| Formula | Space group | Case | Functional | Remark | Ionization potential [eV] | experiment |
|---|---|---|---|---|---|---|
| CdCl$_{2}$ | R$\bar{3}$m | free-standing 2D crystal, 4 layers | PBEsol+D3(BJ) | - | 7.9 | - |
| ZnSiCS(11$\bar{2}$0) surface | R3m | 9.9 Å film | PBEsol+D3(BJ) | - | 4.9 | - |
| PbSnOF$_{2}$(100) surface | Pmmn | 11.9 Å film | GGA-PBEsol | - | 5.9 | - |
| 2H-WSSe | P6$_{3}$mc | free-standing 2D crystal, 3 layers | r2SCAN+rVV10 | doubtful | 3.9 | - |
| SbPbAsO$_{6}$(11$\bar{2}$0) surface | P312 | 5.2 Å film | r²SCAN | - | 6.9 | - |
| Si$_{5}$C$_{3}$Ge$_{2}$(100) surface | C2 | 11.4 Å film | GGA-PBEsol | - | 4.6 | - |
| In$_{2}$Ga$_{2}$Te$_{3}$Se | - | free-standing 2D crystal | GGA-PBE | doubtful | 5.3 | - |
| TlGeF$_{3}$ | P2$_{1}$/m | free-standing 2D crystal, 1 layer | HSE06@PBE | - | 7.1 | - |
| Ag$_{3}$PS$_{4}$(100) surface | Pmn2$_{1}$ | 7.5 Å film | PBE0@PBE | - | 6.9 | - |
| InGa$_{2}$Al$_{2}$As$_{5}$(010) surface | Cm | 4.1 Å film | PBE+D3 | - | 5.4 | - |
| Zn2SiO4 | Pbam | (010) surface, 14.0 Å film | r2SCAN+D3(BJ) | - | 5.8 | - |
| zincblende CdO(110) surface | - | 5.4 Å film | GGA-PBEsol | - | 5.6 | - |
| Pb$_{2}$Si$_{3}$C$_{5}$(100) surface | C2 | 11.2 Å film | HSE06@PBE | - | 4.4 | - |
| HfSiO$_{4}$(010) surface | Cmmm | 9.8 Å film | GGA-PBE | - | 6.8 | - |
| MgLiP(10$\bar{1}$0) surface | P$\bar{6}$2m | 22.7 Å film | RPBE | - | 3.7 | - |
| zincblende CdS(110) surface | F$\bar{4}$3m | 12.6 Å film | vdW-DF-cx | - | 6.1 | CdS (phase not stated): ionisation energy 6.7 eV (single crystal, (110) face, 1x1 surface) |
| zinc-blende GaP | F-43m | (110) surface, 11.5 Å film | HSE06@PBE | - | 5.7 | ionisation energy 6.01 eV ((110) face) |
| ZrNCl | - | sheet | GGA-PBEsol | - | 6.6 | - |
| NiGa$_{2}$S$_{4}$ | P$\bar{3}$m1 | free-standing 2D crystal, 2 layers | PBE+D3(BJ) | not the ground state | 4.4 | - |
| CdZnSSe | R3m | (11-20) surface, 6.1 Å film | GGA-PBE | - | 5.8 | - |
| InGaSe$_{2}$ | R3m | free-standing 2D crystal, 2 layers | revTPSS | doubtful | 5.4 | - |
| orthorhombic ZnAs(001) surface | - | 3.8 Å film | GGA-PBE | - | 4.7 | - |
| PbSnS$_{2}$(10$\bar{1}$0) surface | R$\bar{3}$m | 7.1 Å film | HSE06@PBE | - | 5.3 | - |
| ZnSn$_{2}$O$_{5}$(001) surface | Cmcm | 15.4 Å film | GGA-PBE | - | 6.5 | - |